{"compound": "Al3As2Sb", "space_group": "P3m1", "system": "+0.75% uniaxial strain parallel to [0001]", "method": "PET-MAD-S 1.6 (machine-learned potential)", "remark": "without LO-TO splitting", "ω_max(Γ) [cm⁻¹]": 365}
{"compound": "KMgP", "space_group": "P4/nmm", "method": "PBEsol+D3(BJ)", "volume [Å3/atom]": 23.3}
{"compound": "GaInS2", "space_group": "P-6m2", "system": "-1.5% uniaxial strain parallel to [0001]", "method": "PBE+D3", "strain-induced change in total energy [meV per atom]": 0.720, "uniaxial stress (tension positive) [GPa]": -0.661}
{"compound": "S4SnTi", "space_group": "Imma", "method": "LAK", "hole eff. mass (directional harmonic avg.) [m_0]": 0.331}
{"compound": "GePd6Si2", "space_group": "P-6", "method": "PET-OMAD-S (machine-learned potential)", "volume [Å3/atom]": 14.2}
{"compound": "L12 Pt3Zn", "space_group": "Pm-3m", "system": "+1% uniaxial strain parallel to [001]", "method": "AM05", "average DOS within approximately ±0.2 eV of the Fermi level [states/eV per atom]": 0.901}
{"compound": "cobalt fluoride", "space_group": "P42/mnm", "method": "PBEsol", "bulk modulus [GPa]": 118, "observed": "bulk modulus = 104 GPa (at room temperature, by x-ray diffraction under pressure)"}
{"compound": "gallium(II) sulfide", "space_group": "P-6m2", "system": "ε_biax = +3% in the (0001) plane", "method": "PBE+D3(BJ)", "remark": "without LO-TO splitting", "ω_max(Γ) [cm⁻¹]": 340, "observed": "unstrained GaS (hexagonal layered, P63/mmc): highest zone-centre phonon = 360 cm⁻¹ (300 K, Raman spectroscopy)"}
{"compound": "LiInF4", "space_group": "R-3m", "method": "PET-MAD-S 1.6+D3(BJ) (machine-learned potential)", "volume [Å3/atom]": 11.4, "observed": "LiInF4 (Pbcn): volume = 11.54 Å³/atom (diffraction)"}
{"compound": "CdH2O4Sn", "space_group": "Pm", "method": "r2SCAN", "calculated minimum direct band gap [eV]": 1.657}
{"compound": "NbS2Se2W", "space_group": "P3m1", "system": "ε_biax = +2% in the (0001) plane", "method": "PBE+D3(BJ)", "calculated bandgap [eV]": 0.00}
{"compound": "BrCs2F", "space_group": "P4/mbm", "method": "LDA", "formation energy [eV/atom]": -2.39}